Calculated properties

compound; space group; system; functional; remark; result; measured
TaNbP2; No. 187; -; DFT (PBE); -; "second-order elastic constant C33 407.3 GPa; second-order elastic constant C44 192.0 GPa; Poisson's ratio ν_H in the Hill approximation 0.243; longitudinal sound velocity v_l (polycrystalline) 6.375 km/s; transverse acoustic velocity v_T in polycrystalline form 3.715 km/s; Debye temperature Θ_D from the average sound velocity 487.1 K"; -
Ga5Al3N3Sb5; P3m1; -; DFT (LDA); -; atomic volume 20.9 Å³/atom; -
Ta2BP (11-20); No. 166; 8.3 Å slab; revPBE; -; WF 4.14 eV; -
ScAl3N4 (11-20); No. 156; 4.8 Å slab; DFT (r2SCAN); -; electron affinity (EA) 2.54 eV; -
Na3AgIn2; No. 227; -; optB88-vdW; doubtful: it includes the strain energy of another functional's geometry; ΔE_f -0.15 eV/atom; -
RuAl; No. 123; gallium atom occupying an aluminum lattice site, 25% Ga doping, +3% biaxial strain in the (001) plane; DFT (PBE); -; near-Fermi-level density of states (DOS, window half-width ≈ 0.4 eV) 0.789 states/eV per atom; -
rock-salt ZrN; Fm-3m; (001) surface, 11.4 Å film; DFT (LDA); -; near-Fermi-level density of states (DOS, window half-width ≈ 0.2 eV) 0.343 states/eV per atom; -
Al2O3; No. 148; zinc atom occupying an aluminum lattice site (site 1 of 3), substitution level 1/16; PET-OMat-S (machine-learned potential); -; substitution energy E_sub 5.55 eV; -
Al2AsSb; No. 160; magnesium atom occupying an aluminum lattice site (next to 3 As and 1 Sb), substitution level 1/14; PBEsol+D3; doubtful: it includes the strain energy of another functional's geometry; substitution energy E_sub -0.15 eV; -
Ga2Al2PAs3; R3m; Ge substituting for Ga (next to 3 As and 1 P), 1 in 8; DFT (LDA); -; "unit-cell parameter a 3.951 angstrom; cell parameter along the c axis 38.45 angstrom; average bond length at the dopant site (4 nearest neighbors) 2.435 angstrom; lattice volume change on a per-atom basis 0.613 %"; -
MoSSe; -; arsenic atom occupying a sulfur lattice site in a sheet, x_As = 8.33%; GFN1-xTB (tight binding); -; "calculated maximum gap around the Fermi energy 1.250 eV; calculated energy of the lowest unoccupied state relative to the highest occupied state 0.000 eV"; -
HfO2; No. 137; with +3% equibiaxial strain applied parallel to (001); AM05; -; "calculated maximum gap around the Fermi energy 4.039 eV; calculated energy of the lowest unoccupied state relative to the highest occupied state 4.039 eV"; unstrained HfO2 (phase not stated): band gap 5.9 eV
TaWN2; P3m1; (11-20) surface, 4.5 Å film; DFT (PBEsol); -; near-Fermi-level density of states (DOS, window half-width ≈ 0.2 eV) 0.352 states/eV per atom; -
hexagonal LaBr3; -; -; DFT (PBEsol); -; maximum zone-centre phonon frequency ω_max of the modelled cell 155.8 cm⁻¹; -
GaS; No. 166; ultrathin sheet, 2 layers thick; r2SCAN+D3(BJ); -; electron affinity (EA) 3.63 eV; -
Lu4SeS3; No. 221; -; DFT (PBE); -; ΔE_f -1.72 eV/atom; -
Cu4Br3Cl; No. 215; -; DFT (PBEsol); -; ΔE_f -0.35 eV/atom; -
CdZnSiS4; Imma; -; DFT (r2SCAN); -; m_h* (harmonic average over directions) 1.121 mₑ; -
SnGe6C; P3m1; Sb substituting for Sn, 1 in 4; PBE+D3; doubtful: it includes the strain energy of another functional's geometry; substitution energy E_sub 0.93 eV; -
ilmenite LiNbO3 (11-20); -; 10.4 Å slab; DFT (PBEsol); -; "average nearest-neighbour interatomic distance 1.893 angstrom; extent of the slab's atomic coordinates along the surface normal 10.74 angstrom; minimum interatomic distance 1.777 angstrom"; -
Li4Ag2InBi (11-20); No. 160; 4.6 Å slab; MACE-MPA-0 (machine-learned potential); -; surface formation energy 0.52 J m⁻²; -
AlSb (110); No. 216; 6.5 Å slab; DFT (r2SCAN); -; surface formation energy 0.69 J m⁻²; -
AlN; -; ultrathin sheet; HSE06+D3(BJ); -; electron affinity (EA) 2.08 eV; -
VCl3; No. 148; -; PBE+D3(BJ); -; atomic volume 21.9 Å³/atom; volume 22.62 Å³/atom (diffraction)
InGaSe2; No. 8; ultrathin sheet, 2 layers thick; rVV10; doubtful; ionization potential 5.33 eV; -
Cs2NaScF6 (110); No. 225; 12.1 Å slab; SevenNet-l3i5+D3(BJ) (machine-learned potential); -; surface formation energy 0.50 J m⁻²; -
PtNi4Al5 (110); No. 123; 8.2 Å slab; DFT (PBE); -; calculated electronic band gap 0.00 eV; -
hexagonal close-packed Os (10-11); -; 12.5 Å slab; DFT (r2SCAN); -; surface formation energy 3.77 J m⁻²; -
Si2CN4 (100); No. 41; 13.8 Å slab; DFT (PBE); -; electron affinity (EA) 2.80 eV; -
La3Al3N2O6; No. 8; neutral antisite lanthanum on the aluminum sublattice (3-fold site), 28 atoms per supercell, pure elements as reference; DFT (r2SCAN); doubtful: it includes the strain energy of another functional's geometry; ΔE_f -0.42 eV; -
AlCl3; -; silicon atom occupying an aluminum lattice site in a sheet, substitution level 1/8; DFT (PBE); -; electron affinity (EA) 4.89 eV; -
WMoTe4; No. 31; -; rev-vdW-DF2; -; near-Fermi-level density of states (DOS, window half-width ≈ 0.4 eV) 0.319 states/eV per atom; -